Computed values

- Ni₃Sb (space group Pm3̄m): PET-OMat-S (machine-learned potential) mean atomic volume 12.9 Å3/atom [measured: Ni3Sb (Pmmn): volume = 13.02 Å³/atom (diffraction)]